Simulation summary

With PBEsol+D3(BJ), we obtain for a (112̄0)-oriented ordered InP₀.₆As₀.₄ surface in #160 (4.2 Å thick) an ionization energy of 5.25 eV.

Measurements on CuInSe2 (I-42d) find an ionisation energy of 5.65 eV (single crystal, (011) face, photoelectron spectroscopy). Calculations on a (110)-oriented alpha-CuInSe₂ surface (4.1 Å thick) with DFT (LDA) yield an ionization energy of 5.48 eV.

Calculations on the (010) surface of Sb4SeTe5 in C2/m (4.2 Å film) with DFT (PBE) yield an ionization energy of 4.96 eV.

Calculations on a (112̄0)-oriented Ge₃C surface in #160 (3.6 Å thick) with DFT (r2SCAN) yield an ionization energy of 4.80 eV.

Calculations on the (11-20) surface of PbZnS2 in R3m (7.8 Å film) with HSE06@PBE yield an ionization energy of 5.70 eV.

Calculations on the (11-20) surface of ZrSiC2 in P3m1 (6.6 Å film) with DFT (LDA) yield an ionization energy of 4.14 eV.

With HSE06@PBE, we obtain for a two-dimensional crystal of Hf₂ZrSe₆ in #12 (layer count 1) an ionization energy of 5.90 eV.

With PBE0@PBE, we obtain for a two-dimensional crystal of BiInSe₃ in #11 (layer count 1) an ionization energy of 6.33 eV.

Calculations on a (112̄0)-oriented Cd₃Zn₂S₃Se₂ surface in #160 (6.1 Å thick) with DFT (r2SCAN) yield an ionization energy of 6.04 eV.

Calculations on a sheet of BAs in P63/mmc (1 layer) with HSE03 yield an ionization energy of 5.13 eV.

With HSE06@PBE, we obtain for a two-dimensional crystal of In₃Se₂S in #8 (layer count 1) an ionization energy of 6.56 eV.

With hybrid DFT (HSE06), we obtain for a (100)-oriented Ruddlesden–Popper Cs₂CdCl₄ surface in #139 (5.4 Å thick) an ionization energy of 6.98 eV.

With HSE06@PBE, we obtain for a (112̄0)-oriented ferroelectric LiNbO₃ surface in #161 (10.4 Å thick) an ionization energy of 7.84 eV.

Calculations on a (112̄0)-oriented ordered Si₀.₅Ge₀.₂₅Sn₀.₂₅ surface in #156 (6.1 Å layer with hydrogen surface passivation) with DFT (PBE) yield an ionization energy of 4.99 eV.

With DFT (r2SCAN), we obtain for the (11-20) surface of wurtzite SiGe in P63mc (11.9 Å film, hydrogen-capped) an ionization energy of 4.60 eV.

With r2SCAN+D3(BJ), we obtain for a (010)-oriented GeSi₂N₄ surface in #11 (7.4 Å thick) an ionization energy of 6.08 eV.

Calculations on a (010)-oriented Cu₂InAlO₄ surface in #12 (7.6 Å thick) with vdW-DF-C09 yield an ionization energy of 4.80 eV.

With PBE+D3(BJ), we obtain for a two-dimensional crystal of In₃GaSe₃S in #6 (layer count 2) (remark: doubtful) an ionization energy of 5.48 eV.

Calculations on the (110) surface of chalcopyrite CdSnAs2 in I-42d (6.5 Å film) with HSE06+D3(BJ) yield an ionization energy of 5.37 eV.

With DFT (PBE), we obtain for a two-dimensional crystal of BN in #187 (layer count 3) an ionization energy of 5.74 eV.

With DFT (r2SCAN), we obtain for a (010)-oriented ordered In₀.₂Ga₀.₈P surface in #8 (3.9 Å thick) an ionization energy of 5.78 eV.

With DFT (PBEsol), we obtain for a (112̄0)-oriented CdSnSb₂ surface in #160 (4.7 Å thick) an ionization energy of 4.86 eV.

In the lab, GaN (P63mc) shows an ionisation energy of 7.5 eV (p-type; sum of electron affinity and band gap). Calculations on a (101̄0)-oriented wurtzite GaN surface in #186 (5.5 Å thick) with DFT (PBEsol) yield an ionization energy of 5.81 eV.

Calculations on a (110)-oriented Cs₂RbI₃ surface in #139 (3.8 Å thick) with PBE+D3 yield an ionization energy of 5.05 eV.